Calculated properties

## Ni2HfSe3 (P21/m)
r²SCAN+rVV10 results
theoretical band gap: 0.00 eV

## WC-type niobium nitride
DFT-HSE06 results
theoretical band gap: 0.00 eV
expt.: NbN (Fm-3m): band gap = 0 eV (a metal, no gap)